First-principles data

| Formula | Symmetry | System | observed | Theory | Computed band gap [eV] |
|---|---|---|---|---|---|
| MgVO3 | Cmcm | - | - | hybrid DFT (HSE06) | 3.87 |
| tetragonal Ti₂WP₂ | P4/mbm, tetragonal | - | - | vdW-DF2 | 0.00 |
| GdNiO2 | P4/mmm | at 8 GPa | - | DFT (r2SCAN) | 0.00 |
| orthorhombic FeNi₃Ag | Cmcm, orthorhombic | - | - | HISS | 0.00 |
| tetragonal Ni₈CuAg | P4/m, tetragonal | fixed Pt₈CuAg cell | - | hybrid DFT (HSE06) | 0.00 |
| rhombohedral CoPd₅ | R32, rhombohedral | biaxial ε∥ = -2%, (0001) plane | - | PBEsol+SOC | 0.00 |
| TlZnSbBr6 | P312 | - | - | hybrid DFT (HSE06) | 3.36 |
| CdZn4SSe4 | I-4m2 | - | - | DFT (PBEsol) | 1.07 |
| CuInSeS | P1 | P1 order with 58% unlike pairs | CuInSeS (alloy, I-42d): band gap 1.2 eV | hybrid DFT (HSE06) | 0.36 |
| Na3SeO4F | I4/mcm | - | - | CAM-B3LYP | 8.80 |
| rhombohedral ordered Mg₀.₂Cd₀.₄Hg₀.₄S | R3m, rhombohedral | at a pressure of 4 GPa | - | WC | 0.65 |
| Ni3B2 | Immm | - | - | hybrid DFT (HSE06) | 0.00 |
| trigonal Nb₃Ru₂Mo₄ | P3̄m1, trigonal | - | - | optB86b-vdW | 0.00 |
| FeSi-type ruthenium monosilicide | - | ε_biax = +1.5% in the (111) plane, all other strains zero | unstrained RuSi (P213): band gap 0.26 eV (electrical transport) | HISS | 1.00 |
| triclinic Te₂O₃F₂ | P1̄, triclinic | uniaxial strain ε = +3.6% along [100] | - | OFR2 | 3.44 |
| InGa4Al2P7 | R3m | - | - | DFT (LDA) | 1.19 |
| Y2Ni3 | Cmce | - | - | DFT (PBEsol) | 0.00 |
| rhombohedral CaInCl₃ | R3m, rhombohedral | - | - | WC | 3.86 |
| monoclinic Ga₂Al₂NP₃ | Cm, monoclinic | ε_biax = +2% in the (100) plane, all other strains zero | - | TPSS | 0.55 |
| C14 TiCr₂ | P6₃/mmc, hexagonal | ε_biax = -3% in the (0001) plane, all other strains zero | - | MS1 | 0.00 |
| rosiaite-type strontium metaantimonate | - | - | band gap 5.0 eV (powder, optical) | PBE0@PBE | 5.45 |
| Ag2CuSnSe4 | I-4 | - | - | DFT (r2SCAN) | 0.00 |
| monoclinic Fe₂MoTe₆ | C2/m, monoclinic | - | - | hybrid DFT (HSE06) | 0.00 |
| theta-tantalum(III) nitride | - | under +6.75% shear between [11̄00] and [112̄0] | unstrained TaN (ε, hexagonal, P-62m): band gap 0 eV (a metal, no gap) | SG4 | 0.00 |